{"formula": "HfZrGe2", "sg": "P21/m", "case": "4 + 4 superlattice", "xc": "r2SCAN", "calculated E_gap [eV]": 0.00}
{"formula": "YLu", "sg": "P-3m1", "case": "m/n superlattice, m = 2, n = 2", "xc": "PBEsol", "calculated E_gap [eV]": 0.00}
{"formula": "Ba2Sr2AgAuO4F2", "sg": "Cm", "case": "m/n superlattice, m = 2, n = 2", "xc": "PBEsol", "atomic volume [Å³/atom]": 20.3}
{"formula": "SrPbH2O2ClBr", "sg": "P3m1", "case": "m/n superlattice, m = 2, n = 2", "xc": "PBEsol", "E_onset (α = 10 μm⁻¹) [eV]": 3.775, "R at 589 nm [%]": 13.40, "refractive index at 589 nm": 2.155, "k (589 nm)": 0.000, "refractive index at 193 nm": 2.171, "k (193 nm)": 1.093}
{"formula": "ζ-Ta4C3", "sg": "R-3m", "xc": "r2SCAN", "atomic volume [Å³/atom]": 12.3}
{"formula": "AgIn3SbAsSe2", "sg": "Pmm2", "case": "m/n superlattice, m = 1, n = 1", "xc": "r2SCAN", "mean interatomic distance between arsenic and its 4 nearest neighbouring atoms [Å]": 2.658}
{"formula": "SnPbSb2O4Cl2", "sg": "Amm2", "xc": "PBEsol", "formation enthalpy [eV per atom]": -1.36}
{"formula": "SmInSe2", "sg": "R-3m", "xc": "PET-OMat-S (machine-learned potential)", "formation enthalpy [eV per atom]": -1.31}
{"formula": "Hf2O", "sg": "P-3m1", "xc": "RPA@r2SCAN", "formation enthalpy [eV per atom]": -1.81}
{"formula": "CoCu2", "sg": "Cmcm", "xc": "HSE06", "calculated E_gap [eV]": 0.00}
{"formula": "Cs2SnGeCl2Br4", "sg": "Cm", "case": "m/n superlattice, m = 2, n = 2", "xc": "PBEsol", "remark": "doubtful: differences from other cells or methods may come from unequal k-meshes, smearings or other settings", "formation enthalpy [eV per atom]": -1.34}
{"formula": "TaVSi4", "sg": "P4/mmm", "case": "m/n superlattice, m = 1, n = 1", "xc": "WC", "density of states within about 0.4 eV of the Fermi energy [states/eV per atom]": 0.352}
{"formula": "Th2SnPbS6", "sg": "P-1", "case": "m/n superlattice, m = 2, n = 2", "xc": "HSE06", "calculated E_gap [eV]": 1.76}
{"formula": "NiZr", "sg": "P21/m", "xc": "optB88-vdW", "remark": "doubtful: it includes the strain energy of another functional's geometry", "formation enthalpy [eV per atom]": -0.51, "expt.": "NiZr (Cmcm): formation enthalpy = -101 kJ/mol (give or take 0.016, by direct synthesis calorimetry)"}
{"formula": "2H-gallium arsenide", "xc": "HSE06", "hole conductivity effective mass (directional harmonic mean) [m0]": 0.157, "expt.": "GaAs (phase not stated): hole mass = 0.082 m_e (smallest effective mass)"}
{"formula": "Heusler MnFe2Si", "xc": "WC", "formation enthalpy [eV per atom]": -0.38}